Simulation summary

Compound & Symmetry & System & Method & Remark & Result & measured \\
\hline
(101) tetragonal RuNi4Al5 surface & P4/m & 10.7-Å-thick slab & DFT (r2SCAN) & - & electronic DOS in a window of about ±0.2 eV centered on the Fermi energy 0.502 states/eV per atom & - \\
(11-20) rhombohedral ScZrP2 surface & R-3m & 5.5-Å-thick slab & DFT (r2SCAN) & - & electronic DOS in a window of about ±0.2 eV centered on the Fermi energy 0.356 states/eV per atom & - \\
Li2RuBr6 & P-31m & sheet, 2 layers & DFT (LDA) & - & electronic DOS in a window of about ±0.2 eV centered on the Fermi energy 0.613 states/eV per atom; DOS spin polarization near E_F -94.05 %; largest single-site spin moment (m_max) 1.325 Bohr magnetons & - \\
monoclinic IrSnS4 & C2/m & sheet, N = 4 layers & HSE06+D3(BJ) & - & electronic DOS in a window of about ±0.2 eV centered on the Fermi energy 0.452 states/eV per atom & - \\
Hf2MnIr & P4/mmm & (110) surface, 4.5 Å film & DFT (r2SCAN) & - & electronic DOS in a window of about ±0.2 eV centered on the Fermi energy 0.788 states/eV per atom; DOS spin polarization near E_F -17.89 %; largest single-site spin moment (m_max) 3.415 Bohr magnetons & - \\
(311) L12 MnPt3 surface & - & 5.8-Å-thick slab & DFT (r2SCAN) & - & electronic DOS in a window of about ±0.2 eV centered on the Fermi energy 0.759 states/eV per atom; DOS spin polarization near E_F -2.07 %; largest single-site spin moment (m_max) 4.219 Bohr magnetons & - \\
tetragonal SmCo2Ge2 & I4/mmm & - & hybrid DFT (HSE06) & - & electronic DOS in a window of about ±0.2 eV centered on the Fermi energy 0.491 states/eV per atom; DOS spin polarization near E_F 47.57 %; largest single-site spin moment (m_max) 5.705 Bohr magnetons & - \\
monoclinic V2MoTe6 & C2/m & sheet, N = 2 layers & r2SCAN+rVV10 & doubtful & electronic DOS in a window of about ±0.2 eV centered on the Fermi energy 0.314 states/eV per atom & - \\
YbZnPb & P63mc & (10-10) surface, 16.3 Å film & hybrid DFT (HSE06) & - & electronic DOS in a window of about ±0.2 eV centered on the Fermi energy 0.341 states/eV per atom & - \\
(11-20) hexagonal ZrAuIn surface & P6_3mc & 6.9-Å-thick slab & DFT (PBEsol) & - & electronic DOS in a window of about ±0.2 eV centered on the Fermi energy 0.938 states/eV per atom & - \\
(100) tetragonal CaScPt2Al surface & I-4m2 & 12.5-Å-thick slab & hybrid DFT (HSE06) & - & electronic DOS in a window of about ±0.2 eV centered on the Fermi energy 0.443 states/eV per atom & - \\
(0001) hexagonal CrPt3 surface & P6_3/mmc & 6.7-Å-thick slab & r2SCAN+rVV10 & - & electronic DOS in a window of about ±0.2 eV centered on the Fermi energy 1.218 states/eV per atom; DOS spin polarization near E_F 44.69 %; largest single-site spin moment (m_max) 3.650 Bohr magnetons & - \\
(001) cubic Ca8PN4 surface & F-43m & 15.7-Å-thick slab & DFT (r2SCAN) & - & electronic DOS in a window of about ±0.2 eV centered on the Fermi energy 0.226 states/eV per atom & - \\
LaYCu2Si2 & - & (11-20) film, slab thickness of about 8 Å, indexed in the ordered cell, Cu atoms nearest the surface replaced with Ag & hybrid DFT (HSE06) & - & electronic DOS in a window of about ±0.2 eV centered on the Fermi energy 0.210 states/eV per atom & - \\
(101) tetragonal Co5InAl4 surface & P4/mmm & 11.1-Å-thick slab & DFT (r2SCAN) & doubtful & electronic DOS in a window of about ±0.2 eV centered on the Fermi energy 0.329 states/eV per atom; DOS spin polarization near E_F 12.73 %; largest single-site spin moment (m_max) 1.933 Bohr magnetons & - \\
(110) Heusler YPd2Sn surface & - & 9.5-Å-thick slab & r2SCAN+SOC & - & electronic DOS in a window of about ±0.2 eV centered on the Fermi energy 0.593 states/eV per atom & - \\
monoclinic Ti2Sn3Se10 & C2/m & sheet, N = 2 layers & LDA (VWN) & doubtful: the cells may differ in a second way, such as a distortion that only some of them made, so their differences needn't come from the stated change & electronic DOS in a window of about ±0.2 eV centered on the Fermi energy 0.267 states/eV per atom & - \\
Ag4Cu & P4/mmm & (110) surface, 8.0 Å film & r2SCAN+rVV10 & doubtful & electronic DOS in a window of about ±0.2 eV centered on the Fermi energy 0.261 states/eV per atom & - \\
tetragonal NdCo2P2 & I4/mmm & - & TM & - & electronic DOS in a window of about ±0.2 eV centered on the Fermi energy 0.487 states/eV per atom; DOS spin polarization near E_F 27.50 %; largest single-site spin moment (m_max) 2.885 Bohr magnetons & ordered moment 2.78 μB (for Nd, 2 K, neutron powder diffraction) \\
rhombohedral Y2TeS & R3m & - & DFT (r2SCAN) & - & electronic DOS in a window of about ±0.2 eV centered on the Fermi energy 0.175 states/eV per atom; avg. Fermi velocity v_F 3.237 10⁵ m/s & - \\
trigonal AgCu2 & P3_112 & - & AM05 & - & electronic DOS in a window of about ±0.2 eV centered on the Fermi energy 0.241 states/eV per atom & - \\
LaRhSi & P213 & (001) surface, 12.7 Å film & hybrid DFT (HSE06) & - & electronic DOS in a window of about ±0.2 eV centered on the Fermi energy 0.450 states/eV per atom & - \\
(010) monoclinic Nb3WMo2 surface & Cm & 9.6-Å-thick slab & DFT (PBEsol) & - & electronic DOS in a window of about ±0.2 eV centered on the Fermi energy 1.092 states/eV per atom & - \\
(11-20) rhombohedral AgCu6 surface & R-3 & 6.8-Å-thick slab & DFT (r2SCAN) & - & electronic DOS in a window of about ±0.2 eV centered on the Fermi energy 0.330 states/eV per atom & - \\
RhPdNiAl & F-43m & (110) surface, 4.2 Å film & HSE12s & - & electronic DOS in a window of about ±0.2 eV centered on the Fermi energy 0.332 states/eV per atom; DOS spin polarization near E_F 5.02 %; largest single-site spin moment (m_max) 1.657 Bohr magnetons & - \\
(001) tetragonal Y2SiS surface & I4_1/amd & 11.3-Å-thick slab & DFT (PBEsol) & - & electronic DOS in a window of about ±0.2 eV centered on the Fermi energy 0.183 states/eV per atom & - \\
(100) tetragonal Ta8Sn surface & I4/mmm & 4.9-Å-thick slab & DFT (r2SCAN) & - & electronic DOS in a window of about ±0.2 eV centered on the Fermi energy 0.715 states/eV per atom & - \\
(110) tetragonal Hf3TaRh2 surface & P4/mmm & 6.9-Å-thick slab & optB88-vdW & - & electronic DOS in a window of about ±0.2 eV centered on the Fermi energy 0.952 states/eV per atom & - \\
(001) tetragonal AgCuSb surface & I4/mmm & 12.6-Å-thick slab & BEEF-vdW & - & electronic DOS in a window of about ±0.2 eV centered on the Fermi energy 0.391 states/eV per atom & - \\
(11-20) trigonal Ti2N surface & P-31m & 10.2-Å-thick slab & BEEF-vdW & - & electronic DOS in a window of about ±0.2 eV centered on the Fermi energy 1.072 states/eV per atom & - \\
(110) cubic Ti2MoPd surface & Fm-3m & 6.6-Å-thick slab & hybrid DFT (HSE06) & - & electronic DOS in a window of about ±0.2 eV centered on the Fermi energy 0.569 states/eV per atom & - \\
(11-20) hexagonal ZrPdAg surface & P6_3/mmc & 7.1-Å-thick slab & r2SCAN+D3(BJ)+SOC & doubtful & electronic DOS in a window of about ±0.2 eV centered on the Fermi energy 0.946 states/eV per atom & - \\